{"compound": "Ca₂Ga₂O₅", "space_group": "Ima2, #46", "system": "selenium incorporated on the oxygen sublattice (6-fold site), 1 in 20", "method": "HSE06 hybrid DFT", "calculated maximum bandgap in the neighbourhood of the Fermi energy [eV]": 3.319, "calculated highest occupied to lowest unoccupied eigenvalue gap [eV]": 3.319}
{"compound": "Hg₃ZrS₂Cl₆", "space_group": "P2₁/c, #14", "method": "DFT (PBEsol)", "calculated maximum bandgap in the neighbourhood of the Fermi energy [eV]": 2.699, "calculated highest occupied to lowest unoccupied eigenvalue gap [eV]": 2.699}
{"compound": "Be₃CdZn₂Te₆", "space_group": "P3m1, #156", "system": "bromine incorporated on the tellurium sublattice (site 2 of 6), 1 in 24", "method": "HSE06 hybrid DFT", "remark": "doubtful", "calculated maximum bandgap in the neighbourhood of the Fermi energy [eV]": 1.177, "cell spin magnetic moment [Bohr magnetons]": 0.500, "highest spin magnetic moment among all atomic sites [Bohr magnetons]": 0.023}
{"compound": "NaBaHgSb", "space_group": "F4̄3m, #216", "method": "r2SCAN meta-GGA", "calculated maximum bandgap in the neighbourhood of the Fermi energy [eV]": 1.128, "calculated highest occupied to lowest unoccupied eigenvalue gap [eV]": 1.128}
{"compound": "MgCd₂HgTe₄", "space_group": "Pm, #6", "system": "copper incorporated on the magnesium sublattice, 1 in 4", "method": "HSE06 hybrid DFT", "calculated maximum bandgap in the neighbourhood of the Fermi energy [eV]": 1.136, "calculated highest occupied to lowest unoccupied eigenvalue gap [eV]": 0.000}
{"compound": "Ag₃TiF₇", "space_group": "R3m, #160", "system": "neutral fluorine self-interstitial, 33-atom cell", "method": "HSE06 hybrid DFT", "calculated maximum bandgap in the neighbourhood of the Fermi energy [eV]": 2.048, "cell spin magnetic moment [Bohr magnetons]": 1, "highest spin magnetic moment among all atomic sites [Bohr magnetons]": 0.237}
{"compound": "V5S8", "space_group": "C2/m", "system": "Li substituting for V (site 1 of 3), 1 in 10", "method": "HSE06 hybrid DFT", "calculated maximum bandgap in the neighbourhood of the Fermi energy [eV]": 0.755, "calculated highest occupied to lowest unoccupied eigenvalue gap [eV]": 0.755, "cell spin magnetic moment [Bohr magnetons]": 14, "highest spin magnetic moment among all atomic sites [Bohr magnetons]": 1.974}
{"compound": "K₅CuSb₂", "space_group": "R3̄m, #166", "system": "silver incorporated on the copper sublattice, 1 in 4", "method": "DSH", "calculated maximum bandgap in the neighbourhood of the Fermi energy [eV]": 1.869, "calculated highest occupied to lowest unoccupied eigenvalue gap [eV]": 1.869}
{"compound": "alpha-cristobalite BeF2", "space_group": "P41212", "system": "O substituting for F, 1 in 16", "method": "GW (G0W0 from r2SCAN)", "remark": "doubtful", "calculated maximum bandgap in the neighbourhood of the Fermi energy [eV]": 7.253}
{"compound": "Ga₃Al₄P₆As", "space_group": "Cm, #8", "method": "HSE06 hybrid DFT", "calculated maximum bandgap in the neighbourhood of the Fermi energy [eV]": 2.182, "calculated highest occupied to lowest unoccupied eigenvalue gap [eV]": 2.182}
{"compound": "InGaTe₃", "space_group": "P1, #1", "system": "neutral gallium-on-indium antisite, 30-atom cell", "method": "r2SCAN meta-GGA", "calculated maximum bandgap in the neighbourhood of the Fermi energy [eV]": 0.643, "calculated highest occupied to lowest unoccupied eigenvalue gap [eV]": 0.643}
{"compound": "alpha-PbO2-type stannic oxide", "system": "arsenic incorporated on the oxygen sublattice, 1 in 16", "method": "HSE06 hybrid DFT", "calculated maximum bandgap in the neighbourhood of the Fermi energy [eV]": 1.054, "calculated highest occupied to lowest unoccupied eigenvalue gap [eV]": 0.000, "observed": "SnO2 (Pbcn): band gap 3.74 eV (film, optical transmission)"}
{"compound": "open-framework silicon (Si24)", "system": "substitutional zinc dopant (site 1 of 3), 1 in 60", "method": "HSE06 hybrid DFT", "remark": "doubtful: the moment doesn't fit the electron count, so bands are partly filled on this k-mesh", "calculated maximum bandgap in the neighbourhood of the Fermi energy [eV]": 0.367, "calculated highest occupied to lowest unoccupied eigenvalue gap [eV]": 0.000, "cell spin magnetic moment [Bohr magnetons]": 1.5, "highest spin magnetic moment among all atomic sites [Bohr magnetons]": 0.236, "observed": "undoped Si (Cmcm): band gap 1.29 eV (powder, optical absorption edge)"}
{"compound": "AgCuF₆", "space_group": "P312, #149", "system": "neutral oxygen interstitial defect, 24-atom cell", "method": "r2SCAN meta-GGA", "calculated maximum bandgap in the neighbourhood of the Fermi energy [eV]": 0.550}
{"compound": "Ga2O3", "space_group": "Ia-3", "system": "neutral Ga vacancy (site 1 of 2), 40-atom cell", "method": "HSE06@PBE", "calculated maximum bandgap in the neighbourhood of the Fermi energy [eV]": 2.277, "calculated highest occupied to lowest unoccupied eigenvalue gap [eV]": 1.145, "cell spin magnetic moment [Bohr magnetons]": 3, "highest spin magnetic moment among all atomic sites [Bohr magnetons]": 0.367, "observed": "undoped Ga2O3 (C2/m): band gap 4.9 eV (direct)"}
{"compound": "2H-tungsten diselenide", "method": "evGW0@r2SCAN", "calculated maximum bandgap in the neighbourhood of the Fermi energy [eV]": 1.481, "calculated highest occupied to lowest unoccupied eigenvalue gap [eV]": 1.481, "observed": "band gap 1.2 eV (layer-type)"}